Computed values

Calculations on Fe₂YGeSi in #107 (biaxial ε∥ = -0.75%, (001) plane) with PBEsol yield a strain normal to the (001) plane of 1.074 %.
With BEEF-vdW, we obtain for ZrScY in #156 a volume of 26 Å³/atom.
Calculations on TaLa₂KS₄O₂ in #2 with r2SCAN+D3(BJ)-ATM yield an electron effective mass of 0.77 m_e.
Calculations on NiAs-type magnesium monosulfide with DSH yield a calculated band gap of 5.0 eV.
Calculations on AuCo₂Hf in #123 with PET-OMat-S (machine-learned potential) yield a volume of 14 Å³/atom.
With r2SCAN, we obtain for AlRb₂F₆ in #164 a bulk modulus of 32 GPa.
With DD-RSH-CAM, we obtain for tetragonal lead(II) titanate a calculated band gap of 3.8 eV.
With CHGNet 0.3.0 (machine-learned potential), we obtain for M'-gadolinium orthotantalate a volume of 13 Å³/atom. In the lab, it shows a volume of 12.61 Å³/atom (diffraction).
Calculations on InCuAuPd in #47 with TPSS yield a formation energy of -0.3 eV/atom.
With BEEF-vdW, we obtain for ZnAgPd₂ in #225 (under an applied pressure of 12 GPa) a lowest optical phonon at the zone centre (negative if imaginary) of 158.1 cm⁻¹.
With HSE06, we obtain for LaPtAu2 in I4/mmm (remark: without LO-TO splitting) a highest zone-center phonon of 147 cm-1.
Calculations on YGe₃ in #63 (biaxial ε∥ = +2.4%, (010) plane) with r2SCAN yield a density of states within about 0.2 eV of the Fermi level of 0.323 states/eV per atom, an energy relative to the unstrained cell of 11.90 meV/atom and a mean in-plane stress, positive in tension of 3.675 GPa.
With PBEsol, we obtain for VTi₂ in #164 an elastic constant C13 of 99.52 GPa, an elastic constant C33 of 203.6 GPa, an elastic constant C44 of 27.10 GPa, a Drude plasma energy (mean over directions) of 4.974 eV, a Drude plasma energy (in the basal plane) of 4.744 eV and a Drude plasma energy (along c) of 5.405 eV.
With AM05, we obtain for NbNaCs₂Se₄ in #121 a calculated band gap of 1.8 eV.
With PBEsol on HSE06 bands with spin–orbit coupling, we obtain for wurtzite beryllium telluride (biaxial ε∥ = +2.4%, (0001) plane) (remark: doubtful) an electron mobility at 300 K (mean over directions) of 193.8 cm²/(V s), an electron mobility at 300 K (in the strained plane, on average) of 252.2 cm²/(V s), an electron mobility at 300 K (normal to the strained plane) of 77.00 cm²/(V s), a hole mobility at 300 K (mean over directions) of 332.5 cm²/(V s), a hole mobility at 300 K (in the strained plane, on average) of 325.1 cm²/(V s) and a hole mobility at 300 K (normal to the strained plane) of 347.2 cm²/(V s). Measurements on unstrained BeTe (zincblende, F-43m) find a hole mobility of 20 cm²/(V s) (298 K).
Calculations on Cr₃TiN₄ in #221 with MACE-MPA-0 (machine-learned potential) (remark: not the ground state) yield a shear modulus (Hill average) of 77.54 GPa, a Young's modulus (Hill average) of 207.7 GPa, a highest zone-centre vibration of the computed cell of 339.4 cm⁻¹, a Poisson's ratio (Hill average) of 0.339, a longitudinal speed of sound in a polycrystal of 7.086 km/s and a transverse speed of sound in a polycrystal of 3.497 km/s.
Calculations on CdBa₄ in #87 with r2SCAN yield a volume of 54 Å³/atom.
Calculations on Sr2PbS4 in P21/m with DD-PBE0 yield a calculated smallest direct gap of 2.379 eV.
With rVV10, we obtain for TiMo2SnS8 in P2/m a bulk modulus of 40 GPa.
With PBEsol, we obtain for MgHgS2 in I-42d a formation energy of -0.8 eV/atom.
Calculations on TiNb3C2N2 in P4/mmm with PBEsol yield a density of states within about 0.2 eV of the Fermi level of 0.372 states/eV per atom, a shear modulus (Hill average) of 200.1 GPa, a Young's modulus (Hill average) of 496.3 GPa, an elastic constant C11 of 728.1 GPa, an elastic constant C12 of 116.2 GPa and an elastic constant C13 of 114.6 GPa.
With HSE06, we obtain for MnZnP in #129 (remark: doubtful: it relaxed to a cell whose proportions differ from the given one's by over 8%; without LO-TO splitting) a highest zone-center phonon of 364 cm-1.
With PET-OMat-S (machine-learned potential), we obtain for titanium(III) nitride a volume of 10 Å³/atom. As measured, it has a volume of 9.51 Å³/atom (diffraction).
With PBEsol, we obtain for TiVB4 in Immm a calculated band gap of 0.0 eV.
With HSE06, we obtain for NiTi₂La in #123 (remark: doubtful) a mean Fermi velocity of 2.709 10⁵ m/s.
Calculations on chalcopyrite AgGaS2 in I-42d with HSE06 yield a calculated smallest direct gap of 2.229 eV. Experimentally, it has a band gap of 2.7 eV (chalcopyrite, 298 K).
With LDA+SOC, we obtain for Zn₂CuGe in #194 a density of states within about 0.2 eV of the Fermi level of 0.321 states/eV per atom.
Calculations on In₄WHf in #216 with PBEsol yield a formation energy of 0.7 eV/atom.
Calculations on TlSe-type GaInTe₂ (biaxial ε∥ = -2%, (110) plane) with r2SCAN yield a strain normal to the (110) plane of 1.502 %.
Calculations on SrRuIrO6 in P312 with PBEsol yield an elastic constant C13 of 57.61 GPa, an elastic constant C33 of 88.27 GPa, an elastic constant C44 of 36.05 GPa, a largest spin moment on one atom of 0.666 μB, a Poisson's ratio (Hill average) of 0.333 and a longitudinal speed of sound in a polycrystal of 4.793 km/s.
Calculations on Cu₂Mg₂Ca in #139 with PBEsol (remark: without LO-TO splitting) yield a highest zone-center phonon of 298 cm-1.
Calculations on Pb₅Si₃ in #38 with LDA yield a density of states within about 0.2 eV of the Fermi level of 0.354 states/eV per atom.